1. rhombohedral AlAuS$_{2}$ (R$\bar{3}$m, rhombohedral): HSE06 calculated E$_{g}$ 2.48 eV
2. rhombohedral GaS (R$\bar{3}$m, rhombohedral), [11$\bar{2}$0]–[0001] shear strain: +2.25%: rVV10 calculated E$_{g}$ 1.01 eV; vs expt.: GaS (3-layer polytype, R-3m): band gap 2.55 eV (film, room-temperature photoluminescence)
3. BaP2O6 (P-31m), on the lattice of RaP2O6: LDA calculated E$_{g}$ 4.21 eV
4. tetragonal AsHf$_{2}$PRh$_{2}$ (P$\bar{4}$m2, tetragonal): optB88-vdW calculated E$_{g}$ 0.45 eV
5. tetragonal AlGaN$_{2}$ (P$\bar{4}$m2, tetragonal): GW (G0W0 from r2SCAN) (remark: doubtful: the differences between the cells may be largely numerical noise or rounding) calculated E$_{g}$ 4.44 eV
6. trigonal As$_{2}$BaCa$_{2}$ (P$\bar{3}$m1, trigonal): LDA calculated E$_{g}$ 1.35 eV
7. Sr2CN2I2 (C2/m), on the lattice of Ba2CN2I2: HSE06 calculated E$_{g}$ 4.35 eV
8. monoclinic InSb$_{3}$SeTe$_{5}$ (Pm, monoclinic): B1WC calculated E$_{g}$ 0.50 eV